{"compound": "AlBN2", "space_group": "P-4m2", "system": "+1.5% biaxial strain in the (001) plane", "method": "HSE06@PBE", "theoretical band gap [eV]": 4.32}
{"compound": "InAlAsSb", "space_group": "P3m1", "method": "PBE", "theoretical band gap [eV]": 0.00}
{"compound": "rocksalt NaH", "method": "GW (G0W0@PBEsol)", "theoretical band gap [eV]": 6.01}
{"compound": "antifluorite Rb2S", "space_group": "#225", "system": "[001] axis strained uniaxially by +2.25%", "method": "HSE06@PBE", "theoretical band gap [eV]": 2.88}
{"compound": "rocksalt PbSe", "space_group": "#225", "method": "r2SCAN", "theoretical band gap [eV]": 0.66, "experiment": "band gap = 0.26 eV (rocksalt, direct)"}
{"compound": "Cd2SSe", "space_group": "#115", "method": "WC", "theoretical band gap [eV]": 0.63}
{"compound": "NaSbF6", "space_group": "Fm-3m", "system": "at 2.5 GPa", "method": "PBE0@PBE", "theoretical band gap [eV]": 8.64}
{"compound": "NaNbN2", "space_group": "#166", "method": "PBE0@PBE", "theoretical band gap [eV]": 2.71}
{"compound": "CaMg2As2", "space_group": "#164", "method": "HSE06@PBE", "theoretical band gap [eV]": 1.94}
{"compound": "NaLiCl2", "space_group": "#123", "method": "GW (G0W0@PBE)", "theoretical band gap [eV]": 8.30}
{"compound": "KMgBi", "space_group": "#129", "method": "GW (G0W0@LDA)", "theoretical band gap [eV]": 0.75, "experiment": "band gap = 0.02 eV (single crystal, 5.2 K, scanning tunnelling spectroscopy)"}
{"compound": "wurtzite ZnO", "space_group": "P63mc", "system": "+1.2% biaxial strain in the (0001) plane", "method": "GW (G0W0@PBE)", "theoretical band gap [eV]": 1.96, "experiment": "unstrained ZnO (P63mc): band gap = 3.37 eV (300 K)"}